First-principles data

InAlO3 [P63/mmc] / r2SCAN+rVV10 / cell volume per atom: 10.8 A^3/atom
rhombohedral SmThCN [R3m] / r²SCAN / cell volume per atom: 17.9 A^3/atom
trigonal ordered Sc₄.₅Al₁.₅N [P3̄m1] / r²SCAN / cell volume per atom: 18.5 A^3/atom
alpha-W2C [P-3m1] / r²SCAN / cell volume per atom: 12.5 A^3/atom
C16 copper dialuminide / r²SCAN / cell volume per atom: 14.4 A^3/atom; vs experiment: volume 14.96 Å³/atom (diffraction)
monoclinic Ta₃O₆N [C2/m] / r2SCAN+rVV10 / cell volume per atom: 13.8 A^3/atom
trigonal RbAl₂Ge₂ [P3̄m1] / r²SCAN / cell volume per atom: 26.0 A^3/atom
orthorhombic Rb₂PdSe₂ [Immm] / r²SCAN / cell volume per atom: 29.6 A^3/atom
orthorhombic ordered Mg₀.₇₅Zn₀.₂₅Se [Pmn2₁] / r²SCAN / cell volume per atom: 25.3 A^3/atom
TaW7 [P4/mmm] / BEEF-vdW / cell volume per atom: 16.4 A^3/atom
orthorhombic CuCdGaS₃ [C222₁] / HSE06+D3 / cell volume per atom: 20.1 A^3/atom
YCu4Al2 [I4/mmm] / r²SCAN / cell volume per atom: 14.7 A^3/atom
hcp platinum, no spin / r²SCAN / cell volume per atom: 15.4 A^3/atom; vs experiment: Pt (Fm-3m): volume 15.09 Å³/atom (diffraction)
ZrWAl6 [C2/m] / r²SCAN / cell volume per atom: 16.0 A^3/atom
orthorhombic Sr₄Rh [Cmce] / r²SCAN / cell volume per atom: 44.8 A^3/atom
Ba2ThO4 [Pbam] / r²SCAN / cell volume per atom: 19.3 A^3/atom
ReSi [P213] / PBEsol / cell volume per atom: 13.5 A^3/atom; vs experiment: volume 13.61 Å³/atom (diffraction)
orthorhombic CsAuTe [Pmma] / r2SCAN+rVV10 / cell volume per atom: 38.9 A^3/atom; vs experiment: volume 39.55 Å³/atom (diffraction)
triclinic Pb₇GaZr₈O₂₄ [P1] / B3LYP / cell volume per atom: 14.9 A^3/atom
bridgmanite (magnesium metasilicate) / r²SCAN / cell volume per atom: 8.1 A^3/atom; vs experiment: volume 8.14 Å³/atom (298 K, diffraction)
monoclinic Bi₂(SeO₃)₂(SeO₄) [C2/c] / r²SCAN / cell volume per atom: 15.0 A^3/atom; vs experiment: volume 14.59 Å³/atom (173 K, diffraction)
monoclinic rubidium ditungstate [P2₁/c] / HSE06 / cell volume per atom: 15.8 A^3/atom
orthorhombic Sc₅Sn [Cmcm] / r²SCAN / cell volume per atom: 23.6 A^3/atom
orthorhombic TiNbSn [Cmcm], no spin / r²SCAN / cell volume per atom: 18.6 A^3/atom
cubic Ti₂Ir₆B [Fm3̄m] / r²SCAN / cell volume per atom: 13.7 A^3/atom
tetragonal Rb₂ZnSnTe₄ [I4̄2m] / HSE06 / cell volume per atom: 36.5 A^3/atom
Hg2SnSiP4 [I-4] / r2SCANh / cell volume per atom: 23.1 A^3/atom
tetragonal TaCo₄Al₃ [I4/mmm] / r²SCAN / cell volume per atom: 12.2 A^3/atom
TlSe-type thallium indium telluride / r²SCAN / cell volume per atom: 34.1 A^3/atom; vs experiment: volume 32.38 Å³/atom (diffraction)
TbOs2Si2 [I4/mmm] / r²SCAN / cell volume per atom: 16.7 A^3/atom; vs experiment: volume 16.62 Å³/atom (diffraction)
trigonal InAsTe₃ [P3m1] / r2SCAN+rVV10 / cell volume per atom: 30.0 A^3/atom
cubic CePtBi [F4̄3m] / r²SCAN / cell volume per atom: 27.0 A^3/atom